First-principles data

Calculations on ScNiAs (Pnma) with DFT (r2SCAN) (remark: another defect is cheaper) yield a formation energy of the most stable exchange antisite pair of 3.58 eV. With DFT (r2SCAN), we obtain for Hf6Zr2N (Fm-3m) a G of 54 GPa and a modulus of elasticity of 140 GPa. Calculations on a MgPt2Sn3(110) slab (I-42d) with DFT (PBEsol) yield a WF of 4.43 eV. With r2SCAN+rVV10, we obtain for Ca3Mg5F16 (P2/c) a ΔEf of -4.01 eV atom⁻¹. Calculations on Ba12Sr4Ca7Mo8O45(BO3) (P1) with hybrid DFT (HSE06) yield a D_calc of 5.47 g cm⁻³ and an energy above the convex hull of competing phases of 29 meV per atom. Measurements on W3Si (Pm-3n) find a density of 16.2 g/cm³ (X-ray). With DFT (r2SCAN), we obtain for W3Si (P4/nmm) a D_calc of 16.11 g cm⁻³, an energy above the convex hull of competing phases of -2 meV per atom, a cohesive energy of the solid of 7.27 eV atom⁻¹ and a N(EF) of 0.21 per eV per atom. Calculations on Cu3Hg3Be3Al2BTe12 (I-4) with DFT (r2SCAN) yield a K0 of 54 GPa. Calculations on the (010) surface of KMg4P3 (Cmcm) with DFT (r2SCAN) yield an ionization potential (IP) of 3.73 eV. Experimentally, ZnSiP2 (I-42d) has a bulk modulus of 97.5 GPa (powder). With DFT (r2SCAN), we obtain for zinc silicon diphosphide (ZnSiP2) (P-4m2) a K0 of 94 GPa. With DFT (r2SCAN), we obtain for Ba2CeNbN4 (P4mm) a ΔEf of -1.26 eV atom⁻¹. Calculations on Ti2GaGeC (P21/m) with DFT (r2SCAN) yield a K0 of 135 GPa. With DFT (r2SCAN), we obtain for a He interstitial defect in RbAlTaO3F3 (Ima2) a change in the cell's net magnetic moment due to a single helium interstitial of 0.00 Bohr magnetons. With hybrid DFT (HSE06), we obtain for Mg5Al2Te8 (I-4m2) a theoretical min. direct gap of 2.29 eV and a theoretical Eg (with SOC) of 2.06 eV. Calculations on Pr2TbTaN4 (C2/c) with DFT (PBEsol) yield a D_calc of 9.87 g cm⁻³, an energy above the convex hull of competing phases of 21 meV per atom and a N(EF) of 0.24 per eV per atom. Calculations on the (102) surface of LuCoGa (Pnma) with DFT (r2SCAN) yield a surface energy per unit area of 1.61 J m⁻². Calculations on Sc2Ta3C5 (C2/m) with DFT (r2SCAN) yield a G of 208 GPa and a modulus of elasticity of 496 GPa. Calculations on Li5Mo7N12 (C2/m) with DFT (r2SCAN) (remark: the magnetic order is undecided) yield a net magnetization of 0.04 μB/atom. With DFT (r2SCAN), we obtain for TaMnCu6 (Fm-3m) a net magnetization of 0.29 μB/atom. Calculations on dibarium germanate (Ba2GeO4) (C2/m) with DFT (r2SCAN) yield a theoretical E_gap of 4.48 eV. With r2SCAN+U, we obtain for the (111) surface of cadmium pyrovanadate (Cd2V2O7) (I41md) (remark: may be polar) a surface energy per unit area of 0.99 J m⁻². Calculations on BiAuO2 (Immm) with HSE06 with spin-orbit coupling yield a theoretical E_gap of 0.74 eV. With hybrid DFT (HSE06), we obtain for orthorhombic silicon(IV) sulfide (Ibam) a theoretical min. direct gap of 4.26 eV. With r2SCAN+rVV10, we obtain for magnesium orthostannate (Mg2SnO4) (R-3m) (spin polarization neglected) a ΔEf of -2.39 eV atom⁻¹. With r2SCAN+U, we obtain for V13O16 (I-42m) a ΔEf of -2.33 eV atom⁻¹. With DFT (r2SCAN), we obtain for Hf9C6Sb2 (C2/m) a largest atom-resolved magnetic moment of 0.08 Bohr magnetons, a volume magnetization μ0M of 0.07 T and a spin polarization ratio at the Fermi energy (absolute value) of 3 %. With RPBE, we obtain for the (010) surface of Er3Ru2Ge3 (Cmcm) (remark: on (010), nearest to Ge) a ΔE‡(N2* dissociation, RPBE) of 1.16 eV, a dissociative adsorption barrier of gas-phase N2 (RPBE) of 0.67 eV, a final-state energy EFS for N2 dissociation (adjacent fragments, RPBE) of -1.30 eV and an ETS for N2 dissociation in RPBE of 0.67 eV. With DFT (PBEsol), we obtain for TaCoSi (Pnma) a K0 of 251 GPa. Calculations on Na2GeSiS4 (Pmn21) with hybrid DFT (HSE06) yield a theoretical E_gap of 2.98 eV. Calculations on a Ti2Ta5W2Hg2B16(0001) slab (R-3m) with the study of adsorption in HSE06 (starting from r2SCAN's structures) yield an adsorption energy E_ads of O at the HSE06 level of 2.51 eV. With DFT (r2SCAN), we obtain for the (001) surface of LaRuOsSi2 (P4/nmm) a surface energy per unit area of 1.53 J m⁻². With DFT (r2SCAN), we obtain for Na2SrV4O12 (P4/nbm) a ΔEf of -2.67 eV atom⁻¹. With DFT (r2SCAN), we obtain for Be3B7N7Te3 (P-3) a theoretical min. direct gap of 2.59 eV.